Task: estimate the HSE06 hybrid DFT result for WMoPtAl [No. 216].
Answer: C44 115.7 GPa, Hill-averaged Poisson ratio 0.365, aggregate compressional wave velocity V$_P$ 5.000 km/s, speed of sound (shear waves, polycrystal) 2.305 km/s and θ$_D$ from elastic constants 312.9 K

Task: estimate the r2SCAN meta-GGA result for Zr3GeO8 [C2/m].
Answer: mean atomic volume 12 A^3/atom
When Zr3GeO8 (I-42m) is measured, the volume is 10.91 Å³/atom (diffraction).

Q: What does DFT (PBEsol) give for ScAuS$_2$ [No. 156] (remark: doubtful: two programs disagree under PBEsol)?
A: The directionally averaged hole effective mass (harmonic mean) is 0.640 m_0.

Q: What does DFT (PBEsol) give for RhPd2Sn [P4/mmm] (remark: without LO-TO splitting)?
A: The maximum zone-center phonon frequency (no LO-TO splitting) is 220 cm-1.